Calculations on Sm2Mg3Cd [R-3m] with the Hubbard-I limit (on PBEsol, with multiplets scaled to measurement) yield an unoccupied 4f state energy measured from the Fermi energy of 0.42 eV and a rare-earth valence (Hubbard-I) of 3. Calculations on Sm₅MgBi₃ [P6₃/mcm] with the Hubbard-I limit (on PBEsol, with multiplets scaled to measurement) yield an unoccupied 4f state energy measured from the Fermi energy of 0.42 eV and a rare-earth valence (Hubbard-I) of 3. Calculations on SmZn2Al2 [I4/mmm] with the Hubbard-I limit (on PBEsol, with multiplets scaled to measurement) yield an unoccupied 4f state energy measured from the Fermi energy of 1.16 eV and a rare-earth valence (Hubbard-I) of 3. With the Hubbard-I limit (on PBEsol, with multiplets scaled to measurement), we obtain for Sm₇Cd₆Si₂ [Cmmm] an unoccupied 4f state energy measured from the Fermi energy of 0.64 eV and a rare-earth valence (Hubbard-I) of 3.